DFT results

formula  space group  system  method  remark  result  measured
Al4VO7  Cmcm  Ti_V, 1 in 4  HISS  -  computed widest gap near the Fermi level 2.376 eV; computed gap between filled and empty levels 2.376 eV; net spin moment of the cell 11 μB; largest spin moment on one atom 2.460 μB  -
Ga2Al3P5  C2  Ge substituting for Al (site 2 of 2), 1 in 9  DFT-HSE06  -  computed widest gap near the Fermi level 2.190 eV; computed gap between filled and empty levels 0.000 eV  -
ZnPo  F-43m  -  HISS  -  computed widest gap near the Fermi level 0.759 eV; computed gap between filled and empty levels 0.759 eV  -
K2B2Se7  P-1  neutral Se vacancy (site 3 of 4), 44-atom cell  HISS  -  computed widest gap near the Fermi level 3.165 eV; computed gap between filled and empty levels 3.165 eV  -
IrBaSbO6  P312  Sb_i^0, 27-atom cell  DFT-PBEsol  -  computed widest gap near the Fermi level 0.952 eV; computed gap between filled and empty levels 0.035 eV  -
Hg3AsS4Br  P6_3mc  Cu_Hg, 1 in 12  DD-RSH-CAM  doubtful  computed widest gap near the Fermi level 2.639 eV  undoped Hg3AsS4Br (P63mc): band gap = 2.43 eV (optical absorption)
Pb7S4Se3  C2/m  v_S^0 (site 2 of 2), 42-atom cell  HSEsol  -  computed widest gap near the Fermi level 0.459 eV; computed gap between filled and empty levels 0.459 eV  -
AlGd3O6  Cmc2_1  v_O^0 (site 4 of 4), 40-atom cell  DFT-HSE06  -  computed widest gap near the Fermi level 3.787 eV; computed gap between filled and empty levels 1.411 eV; net spin moment of the cell 84 μB; largest spin moment on one atom 6.933 μB  -
CdZn5O6  C222  S substituting for O (next to 1 Cd and 3 Zn), 1 in 12  DD-RSH-CAM  -  computed widest gap near the Fermi level 2.705 eV; computed gap between filled and empty levels 2.705 eV  -
Ga7P3As3Sb  Cm  -  DFT-HSE06  -  computed widest gap near the Fermi level 0.590 eV; computed gap between filled and empty levels 0.590 eV  -
AlPtMnTi  F-43m  Ta_Ti, 1 in 8  DFT-HSE06  -  computed widest gap near the Fermi level 1.026 eV; computed gap between filled and empty levels 0.000 eV  -
CdRbGeAs2  P-1  v_As^0 (site 4 of 4), 40-atom cell  DFT-HSE06  -  computed widest gap near the Fermi level 0.603 eV; computed gap between filled and empty levels 0.000 eV  -
monoclinic ZrO2  -  Ca_Zr, 1 in 8  GW (G0W0 from r2SCAN)  -  computed widest gap near the Fermi level 3.281 eV; computed gap between filled and empty levels 1.425 eV  undoped ZrO2 (P21/c): band gap = 5.5 eV
ZnSr2O3  Pnma  Cd_Zn, 1 in 8  r2SCAN+D3(BJ)  -  computed widest gap near the Fermi level 3.217 eV; computed gap between filled and empty levels 3.217 eV  -
Cs4KCuO2Se  P4/mmm  -  DD-r2SCANH  -  computed widest gap near the Fermi level 3.370 eV; computed gap between filled and empty levels 3.370 eV  -
LiCoPO4  C2/c  neutral O vacancy (3-fold site), 42-atom cell  r2SCAN+rVV10  -  computed widest gap near the Fermi level 1.217 eV; computed gap between filled and empty levels 1.217 eV  undoped LiCoPO4 (Pnma): optical gap = 4.6 eV (powder, main absorption edge in diffuse reflectance)
HfS3  P2_1/m  Ru_S (site 2 of 3), 8.33% Ru  DD-RSH-CAM  -  computed widest gap near the Fermi level 1.647 eV; computed gap between filled and empty levels 1.647 eV; net spin moment of the cell 2 μB; largest spin moment on one atom 1.434 μB  undoped HfS3 (ZrSe3 type, P21/m): optical gap = 2.8 eV (optical absorption)
Ag2FeSnSe4  Pmn21  Sb substituting for Sn, 1 in 4  LC-ωPBE  doubtful  computed widest gap near the Fermi level 4.827 eV; computed gap between filled and empty levels 4.827 eV  -
FePS  P2_1/c  Si_P, 12.5% Si  evGW0@r2SCAN  -  computed widest gap near the Fermi level 0.492 eV; computed gap between filled and empty levels 0.492 eV  undoped FePS (arsenopyrite type, P21/c): band gap = 0.25 eV (ceramic, thermal gap, from resistivity above 500 K, resistivity vs temperature)
CdMgSe2  P3m1  -  DFT-HSE06  -  computed widest gap near the Fermi level 2.090 eV; computed gap between filled and empty levels 2.090 eV  -
Mg4STe3  Pmm2  -  DFT-HSE06  -  computed widest gap near the Fermi level 2.627 eV; computed gap between filled and empty levels 2.627 eV  -
NaBrF2  P6_3/mmc  I_Br, 1 in 8  DFT (LDA)  -  computed widest gap near the Fermi level 0.736 eV; computed gap between filled and empty levels 0.736 eV  -
BeZn3S4  I-42m  -  DFT-r2SCAN  -  computed widest gap near the Fermi level 3.372 eV; computed gap between filled and empty levels 3.372 eV  -
tetragonal perovskite HfSrO3  -  Mg_Hf, 1 in 8  HSE12s  -  computed widest gap near the Fermi level 5.196 eV; computed gap between filled and empty levels 0.000 eV; net spin moment of the cell 2 μB; largest spin moment on one atom 0.424 μB  undoped HfSrO3 (cubic perovskite, Pm-3m): band gap = 6.1 eV